First-principles data

Calculations on trigonal CrZrAs2 (P-3m1, trigonal) with r2SCAN meta-GGA yield a calculated density of 6.480 g/cm3, a mean distance to the closest neighbouring atom of 2.615 angstrom, a lattice parameter along the a axis of 3.720 angstrom, a cell length c of 6.265 angstrom and an avg. NN distance at the Zr site (8 neighbors) of 2.849 angstrom.
Calculations on BaSrMgWO6 (F-43m) (at 7.5 GPa) with HSE06 hybrid DFT yield a cell volume per atom of 12 Å^3/atom.
As measured, unstrained CdSe (P63mc) has a volume of 28.05 Å³/atom (diffraction). With vdW-DF-cx, we obtain for CdSe (Fm-3m) (-2.4% biaxial strain in the (110) plane) a cell volume per atom of 22 Å^3/atom.
With r2SCAN+rVV10, we obtain for TiVSeTe3 (P3m1) a calculated density of 6.062 g/cm3, a mean distance to the closest neighbouring atom of 2.682 angstrom, a lattice parameter along the a axis of 3.625 angstrom, a cell length c of 13.49 angstrom and an avg. NN distance at the V site (6 neighbors) of 2.642 angstrom.